crystal; space group; measured; functional; result
TiSe; Pnma; volume 17.56 Å³/atom (diffraction); DFT-PBE; V/N 17.6 Å³/atom
gamma-TeO2; P212121; volume 15.23 Å³/atom (diffraction); DFT-HSE06; V/N 16.5 Å³/atom
Rb2CuF4; Cmce; -; DFT-PBE; theoretical bandgap 1.03 eV
KAg2VSe4; I-42m; -; DFT-PBE; "volumetric mass density 4.63 g/cm³; E_coh 3.27 eV per atom; total DOS at the Fermi energy 0.01 per eV per atom"
Mn2NiAl; Pmma; -; r2SCAN+rVV10; net magnetization 0.00 μ_B/atom
Bi2Si2O7; P21/m; -; DFT-r2SCAN; net magnetization 0.00 μ_B/atom
inverse spinel CuFe2O4; Imma; CuFe2O4 (spinel): density 5.42 g/cm³ (293 K); DFT-r2SCAN; "volumetric mass density 5.42 g/cm³; energy above the lowest-energy combination of other phases 25 meV/atom; E_coh 4.91 eV per atom"
SrLa2Al2O7; I4/mmm; -; r2SCANh; V/N 12.9 Å³/atom
BaCd2As2; I4/mmm; -; r2SCAN+rVV10; net magnetization 0.00 μ_B/atom
TlFe2F7; Pmc21; -; r2SCAN+U; net magnetization 0.00 μ_B/atom
SmCl2F; C2/c; -; DFT-r2SCAN; formation energy -3.25 eV per atom
LaB3O6; P21; -; DFT-PBE; compression modulus 143 GPa
ScNi2Si; Fm-3m; -; DFT-r2SCAN; "volumetric mass density 6.20 g/cm³; energy above the lowest-energy combination of other phases 164 meV/atom; E_coh 5.13 eV per atom; total DOS at the Fermi energy 0.54 per eV per atom"
U3Os3Pt2Si; R3m; -; DFT-r2SCAN; formation energy -0.54 eV per atom
ThURh2; F-43m; -; DFT-PBE; V/N 18.9 Å³/atom
ScAl2N3; Cmc21; -; DFT-r2SCAN; formation energy -1.70 eV per atom